| formula | symmetry | case | theory | remark | result | measured |
|---|---|---|---|---|---|---|
| PtB2CrO6 | R-3 | - | PBE+U | - | maximum atom-resolved spin moment 3.050 Bohr magnetons | - |
| orthorhombic FeK2O6Si2 | C2221 | - | PBE+U | - | maximum atom-resolved spin moment 3.710 Bohr magnetons | - |
| Sr3MnIrO6 | R-3c | - | r2SCAN | - | maximum atom-resolved spin moment 4.320 Bohr magnetons | - |
| rhodochrosite (CMnO3) | R-3c | spins alternating (0001) planes | PBE+U | - | maximum atom-resolved spin moment 4.646 Bohr magnetons | CMnO3 (calcite, R-3c): ordered moment 5 μB (for Mn) |
| cubic BaNiO6SrW | F-43m | +0.8% uniaxial strain along [001] | PBEsol+U | - | maximum atom-resolved spin moment 1.716 Bohr magnetons | - |
| monoclinic NaNiO2 | P21/c | +2% biaxial strain in the (001) plane | AM05 | - | maximum atom-resolved spin moment 0.702 Bohr magnetons | unstrained NaNiO2 (monoclinic Jahn-Teller distorted layered structure, C2/m): ordered moment 1 μB (powder, for Ni, neutron diffraction) |
| CsAg2Fe2F7 | I4/mmm | - | PBE+U | - | maximum atom-resolved spin moment 3.770 Bohr magnetons | - |
| orthorhombic Cr3LiO8 | Pnnm | spins ferromagnetic | B3LYP | - | maximum atom-resolved spin moment 2.758 Bohr magnetons | - |
| monoclinic Cu4O8SbV3 | C2/m | - | r2SCAN | - | maximum atom-resolved spin moment 1.910 Bohr magnetons | - |
| CdMnS2 | Cm | - | HSE06 | - | maximum atom-resolved spin moment 4.410 Bohr magnetons | - |
| orthorhombic Fe2OSe | Cmmm | +2% biaxial strain in the (001) plane | HSE06 | - | maximum atom-resolved spin moment 3.183 Bohr magnetons | - |
| monoclinic MnO7Y4 | C2/m | - | r2SCAN | - | maximum atom-resolved spin moment 4.340 Bohr magnetons | - |
| perovskite F3KNi | Pm-3m | - | PBEsol | not the ground state | maximum atom-resolved spin moment 1.729 Bohr magnetons | ordered moment 1.9 μB (perovskite, for Ni, neutron diffraction) |
| BiFe2AlO6 | R3 | +2.4% shear strain between [1-100] and [0001] | PBEsol+U | - | maximum atom-resolved spin moment 4.277 Bohr magnetons | - |
| rhombohedral Br3Fe | R-3 | - | vdW-DF2 | not the ground state | maximum atom-resolved spin moment 3.719 Bohr magnetons | ordered moment 4.9 μB (single crystal, for Fe, 4.8 K, single-crystal neutron diffraction) |
| rhombohedral AsBaCo2O8P | R3 | - | LDA | - | maximum atom-resolved spin moment 2.554 Bohr magnetons | - |
| orthorhombic Ag4MnO3 | Ama2 | - | PBE+U | - | maximum atom-resolved spin moment 4.510 Bohr magnetons | - |
| hexagonal MnO3Y | P63cm | - | PBE+U | - | maximum atom-resolved spin moment 3.930 Bohr magnetons | ordered moment 2.9 μB (hexagonal, for Mn, 30 K, neutron powder diffraction) |
| monoclinic CoGeO3 | - | spins ferromagnetic | LDA | - | maximum atom-resolved spin moment 2.580 Bohr magnetons | CoGeO3 (C2/c): ordered moment 2.86 μB (single crystal, for Co, 3 K, single-crystal neutron diffraction) |
| rhombohedral Cu3Ni2 | R-3m | +2% uniaxial strain along [0001] | PBEsol | doubtful | maximum atom-resolved spin moment 0.126 Bohr magnetons | - |
| orthorhombic MnSe | Pmc21 | -3% uniaxial strain along [100], other dimensions held | LDA | - | maximum atom-resolved spin moment 3.653 Bohr magnetons; strain energy Es 4.539 meV atom⁻¹; tension-positive uniaxial stress -2.174 GPa | - |
| monoclinic Co2MoO8W | P2 | - | HSE03 | - | maximum atom-resolved spin moment 2.712 Bohr magnetons | - |
| rhombohedral NiO2Zn | R-3m | - | LDA | - | maximum atom-resolved spin moment 1.472 Bohr magnetons | - |
| Fe2OF3 | Cmcm | +1% biaxial strain in the (001) plane | PBE+U | not the ground state | maximum atom-resolved spin moment 4.190 Bohr magnetons | - |